Computed values

According to rSCAN, antimony [Pm-3m, no. 221] (at 1.5 GPa) (remark: doubtful: the k-mesh, or the interpolation on it, may be too coarse) has an atomic volume of 29 Å^3/atom. In experiments on Sb (Pm-3m) at ambient pressure, the volume is 31.55 Å³/atom (diffraction).